Formula  Space group  Case  Theory  Remark  Result  lab value
SbScSeTe₂  R3m, no. 160  Bi atom occupying a Te lattice site (BiTe) (next to 3 Sc), 1 out of 14  PBE+D3(BJ)  doubtful  average DOS within approximately ±0.4 eV of the Fermi level 0.157 states/eV per atom  -
FeOCl-type titanium nitride iodide  -  Br atom occupying an I lattice site (BrI), 1 out of 8  PBE+D3(BJ)  -  substitutional energy -0.50 eV  -
C₁₂CdLi  P6/mmm, no. 191  -  r²SCAN  -  average DOS within approximately ±0.4 eV of the Fermi level 0.123 states/eV per atom  -
Hf2Zr3N5  Immm  -  LDA  -  average DOS within approximately ±0.4 eV of the Fermi level 0.301 states/eV per atom  -
CGeSi₂  P6₃mc, no. 186  As atom occupying a C lattice site (AsC), 1 out of 8  GGA-PBE  -  average DOS within approximately ±0.4 eV of the Fermi level 0.177 states/eV per atom  -
AsGaInSb  R3m, no. 160  (11-20) facet, d_slab = 4.4 Å  GGA-PBE  -  E_vac − E_VBM 5.04 eV  -
Heusler AlMn₂V  -  -  PW91  doubtful  average DOS within approximately ±0.4 eV of the Fermi level 0.727 states/eV per atom; maximum local spin moment 1.279 μ_B  ordered moment = 1.5 μB (L21, for Mn, 298 K, neutron powder diffraction)
HgZnS2  P3m1  (11-20) surface, 7.9 Å film  GGA-PBEsol  -  E_vac − E_VBM 5.94 eV  -
hcp osmium  -  (11-20) facet, d_slab = 12.4 Å  GGA-PBE  -  calculated E_gap 0.00 eV  bulk Os (P63/mmc): band gap = 0 eV (a metal, no gap)
In2YScN4  P3m1  -  GGA-PBEsol  -  unit-cell parameter a 3.594 Å; c-axis length 11.18 Å; crystal density 5.570 g/cm^3; ⟨d_NN⟩ 2.143 Å; average bond length from Sc to its 4 closest atoms 2.132 Å  -
Mo₃O₁₂W  Cm, no. 8  isolated sheet, 2 ML  LDA  doubtful  E_vac − E_VBM 8.73 eV  -
CdKSb  P4/nmm, no. 129  (1 0 0) facet, d_slab = 4.8 Å  r²SCAN  -  surface formation energy 0.35 J/m2  -